Simulation summary

Formula & Space group & Case & experimental value & Theory & Remark & Volume [A^3/atom] \\
\hline
Pd3MoSi4 & Pm & pressure: 8 GPa & - & DFT-PBE & - & 14.3 \\
MnOsPtGa & R3m & - & - & DFT-PBE & - & 14.3 \\
InSc2YN4 & P2/m & +1.5% biaxial strain parallel to (001) & - & MACE-MPA-0 (machine-learned potential) & - & 12.9 \\
MnBaP2O8 & P-3m1 & - & - & PBE+U & - & 14.2 \\
SrZrO3 & Pnma & - & volume 13.79 Å³/atom (diffraction) & DFT (r2SCAN) & - & 13.9 \\
tungsten tetraboride (WB4) & Immm & - & WB4 (P63/mmc): volume 7.42 Å³/atom (diffraction) & DFT-PBEsol & - & 8.5 \\
MgZn3S4 & P3m1 & - & - & MACE-MPA-0+D3(BJ) (machine-learned potential) & - & 20.2 \\
Tb2Ni5Pb & Cmcm & - & - & DFT-PBE & - & 17.2 \\
Ge3SiO8 & R-3 & +1.2% biaxial strain in the (0001) plane & - & SevenNet-l3i5 (machine-learned potential) & - & 8.7 \\
ordered In0.75Ga0.25P & Amm2 & -1.5% biaxial strain parallel to (001) & - & DFT (LDA) & - & 23.2 \\
LuAlO3 & P3m1 & - & - & DFT-PBEsol & - & 11.7 \\
Cr5Te8 & P-3m1 & -2% biaxial strain in the (0001) plane & - & DFT-PBE & - & 25.2 \\
CoNiGeSi & P21 & -1% biaxial strain in the (001) plane & - & PET-OMat-S (machine-learned potential) & - & 11.8 \\
CdZnTe2 & Pmn21 & +2% biaxial strain in the (001) plane & - & bond-order (force field) & - & 31.4 \\
GaScO3 & C2/m & +1.2% biaxial strain parallel to (010) & - & PET-OMat-S (machine-learned potential) & - & 12.4 \\
PbGe2SnTe5 & P3m1 & +1% biaxial strain parallel to (0001) & - & rev-vdW-DF2 & - & 30.5 \\
Ni4GaAl3 & P4/mmm & - & - & DFT-PBEsol & - & 11.8 \\
ordered Mg0.75Zn0.25O & P4/mmm & pressure: 20 GPa & - & DFT (r2SCAN) & - & 8.6 \\
rhombohedral lanthanum gallium oxide & - & -0.75% biaxial strain parallel to (0001) & unstrained LaGaO3 (R-3c): volume 11.91 Å³/atom (diffraction) & DFT-PBEsol & - & 11.6 \\
α-elemental tin & - & - & volume 34.19 Å³/atom (diffraction) & DFT-PBE & - & 37.2 \\
Ag2PbSnS4 & C2/m & +0.8% uniaxial strain along [100] & - & DFT-PBEsol & - & 20.2 \\
ordered RuGe0.25Si0.75 & R3 & -1.5% biaxial strain parallel to (0001) & - & DFT (r2SCAN) & - & 13.1 \\
Mo2S3Se & Pmn21 & - & - & GFN1-xTB (tight binding) & doubtful: it relaxed to a cell whose proportions differ from the given one's by over 8% & 18.4 \\
Cu2InGaO4 & P-3m1 & -2.4% biaxial strain in the (0001) plane & - & MACE-MPA-0 (machine-learned potential) & - & 12.5 \\
Cd4Zn2SeTe5 & Pmm2 & - & - & DFT-PBEsol & - & 31.0 \\
In6SbAs5 & P3m1 & -3% strain applied along the [0001] axis & - & DFT-PBEsol & - & 28.8 \\
cubic strontium titanium trioxide & Pm-3m & +0.75% biaxial strain parallel to (111) & unstrained SrTiO3 (Pm-3m): volume 11.85 Å³/atom (diffraction) & rigid-ion Morse (force field) & - & 12.2 \\
CuCaP & P63/mmc & -1.5% strain applied along the [0001] axis & - & PET-OMAD-S (machine-learned potential) & - & 17.6 \\
AlZnScC2 & P-4m2 & - & - & DFT-PBEsol & - & 13.2 \\
Pt5Fe4Mn & P2/m & - & - & MACE-MPA-0 (machine-learned potential) & not the ground state & 14.2 \\
CuAuCo & P3m1 & pressure: 2.5 GPa & - & EAM (force field) & - & 13.4 \\
ThCu2N2 & P-3 & pressure: 6 GPa & - & DFT (r2SCAN) & - & 13.0 \\